Simulation summary

At the r2SCAN level, orthorhombic Co3Ga2Sn2 (#71) shows a V/N of 14.9 Å³ per atom.
At the HSE06 level, Cu2MnGeS4 (Pmn21) shows a calculated direct gap Eg^dir of 2.14 eV, a calculated Eg (with SOC) of 2.13 eV, a mass per unit volume of 4.07 g/cm³ and an energy above the convex hull of competing phases of -16 meV/atom. Experimentally, Cu2MnGeS4 (Pmn21) has a band gap of 2.21 eV (orthorhombic wurtz-stannite, powder, diffuse reflectance UV-vis-NIR), a band gap of 1.9 eV and a density of 4.087 g/cm³ (orthorhombic, X-ray density).
At the r2SCAN level, orthorhombic SrZn2O3 (#36) shows a V/N of 14.2 Å³ per atom.
At the r²SCAN+D4 level, tellurantimony (diantimony tritelluride) shows a mass per unit volume of 6.28 g/cm³ and an energy above the convex hull of competing phases of -36 meV/atom. Experimentally, it has a density of 6.511 g/cm³ (tellurantimony, calculated from cell, X-ray).
At the r2SCAN level, orthorhombic FeCoB2 (#26) shows a B0 of 278 GPa.
According to PBEsol+DMFT at 600 K with a fixed double counting, paramagnetic, FeCoSi (Pnma) has a PM-state E_gap (DMFT) of 0.0 eV, a DMFT mass enhancement of 2.50, a DMFT electronic specific heat coefficient per formula unit of 37.9 mJ/(mol K²), a largest equal-time local moment ⟨m_z²⟩^(1/2) from dynamical mean-field theory (DMFT) of 2.06 Bohr magnetons and a largest long-lived local moment along one axis in paramagnetic DMFT of 1.29 Bohr magnetons.
At the r²SCAN+U level, rhombohedral Fe3O2(O2)3 (#166) shows an E_form of -0.90 eV per atom.
According to r2SCAN, the (01-1) face of triclinic Ag2CdSnTe3S (#1) has a γ_surf of 0.28 J m⁻².
According to r2SCAN, CaMnBi2 (P4/nmm) has a mass per unit volume of 7.52 g/cm³, an energy above the convex hull of competing phases of -14 meV/atom, a cohesion energy of 2.98 eV per atom and an electronic DOS g(EF) of 0.24 per eV per atom.
At the r2SCAN level, n = 3 Ruddlesden–Popper Sr4Ti3O10 shows a r2SCAN electronic dielectric constant of 5.09. When Sr4Ti3O10 (I4/mmm) is measured, the electronic permittivity is 4.7 (powder, infrared reflectivity fit).
At the r2SCAN level, the (110) face of cubic caesium perchlorate (#216) shows a γ_surf of 0.11 J m⁻².
At the r²SCAN+U level, LiV3O3F7 (P1) shows a calculated band gap of 1.35 eV.